tetragonal Mn<sub>5</sub>Si<sub>2</sub>Al in I4/mmm, no. 139 (on the lattice of Mn5Ga2Al) was studied in DFT-HSE06, where its net spin moment equals 1.98 μB per atom. Within DFT-HSE06, magnetite (Fe3O4) in Fd-3m (+3% shear strain between [110] and [001]) is found to have a net spin moment of 0.57 μB per atom. In the lab, unstrained Fe3O4 (Fd-3m) shows a saturation moment per atom of 0.586 μB (approximate). rhombohedral KTmSe<sub>2</sub> in R-3m, no. 166 was studied in DFT-PBEsol, where its net spin moment equals 0.47 μB per atom. Experimentally, KTmSe2 (R-3m) has a saturation moment per atom of 1.55 μB (in a saturating field, along c, 2 K, isothermal magnetization). Within DFT-r2SCAN, tetragonal Ba<sub>3</sub>Sc<sub>2</sub>Cr<sub>2</sub>As<sub>2</sub>O<sub>5</sub> in I4/mmm, no. 139 (-3% biaxial strain in the (100) plane) is found to have a net spin moment of 0.00 μB per atom.